GGA-PBEsol run on CuInSe2 (#121) finished: harmonic average of the effective mass of holes over crystal directions = 1.936 m₀, polycrystalline shear modulus in the Voigt-Reuss-Hill approximation = 8.91 GPa, Hill Young's modulus EH = 23.58 GPa, single-crystal elastic constant C11 = 35.76 GPa, single-crystal elastic constant C12 = 28.74 GPa, single-crystal elastic constant C13 = 11.67 GPa; vs measured: CuInSe2 (I-42d): shear modulus 21.81 GPa (polycrystal, 295 K, from pulse-echo speeds of sound); CuInSe2 (chalcopyrite, I-42d): hole mass 0.73 m_e, Young's modulus 68.8 GPa (ultrasound)
r²SCAN run on SrMg5Te5Se (Cm) finished: harmonic average of the effective mass of holes over crystal directions = 0.382 m₀, mixing energy relative to SrMg5Te6 and SrMg5Se6 in the C2/m structure = 14.49 meV/atom
r²SCAN run on ZrRhAs (F-43m) finished: harmonic average of the effective mass of holes over crystal directions = 0.333 m₀
r²SCAN run on BaO8SrW2 (#119) (remark: doubtful) finished: harmonic average of the effective mass of holes over crystal directions = 2.553 m₀
r2SCAN+D3(BJ)+SOC run on Bi2Sb2S3Te3 (Pm), sheet, 1 layer finished: harmonic average of the effective mass of holes over crystal directions = 0.425 m₀
vdW-DF-cx run on In2Te5(II) finished: harmonic average of the effective mass of holes over crystal directions = 0.659 m₀
r²SCAN run on Rb4KF5 (I4/m) (remark: doubtful) finished: harmonic average of the effective mass of holes over crystal directions = 2.874 m₀
r2SCAN+D3(BJ)-ATM run on Mo3S2Se8W2 (#8) finished: harmonic average of the effective mass of holes over crystal directions = 0.872 m₀